Computed values

* monoclinic YIn₂SbTe₆ (No. 6): rVV10 volume 34.3 Å³ per atom
* monoclinic RbTlPdF₃Br (No. 6), -2% biaxial strain in the (001) plane: r2SCAN (remark: without LO-TO splitting) highest zone-center phonon 503 cm⁻¹
* tetragonal Rb₂NbSeCl₅ (No. 107): LDA (remark: doubtful) electron effective mass 1.80 electron masses
* hexagonal ZnTe (No. 186): r2SCAN mean lattice thermal conductivity at 300 K 16.82 W/(m K), lattice thermal conductivity across the c axis at 300 K 16.80 W/(m K), lattice thermal conductivity along the c axis at 300 K 16.86 W/(m K), mean lattice thermal conductivity at 300 K with a single isotope of each element 17.44 W/(m K); vs lab value: ZnTe (F-43m): thermal conductivity = 18 W/(m K) (300 K), thermal conductivity = 0.18 W/(cm K) (300 K, lattice part); ZnTe (cubic, F-43m): thermal conductivity = 0.18 W/(cm K) (300 K)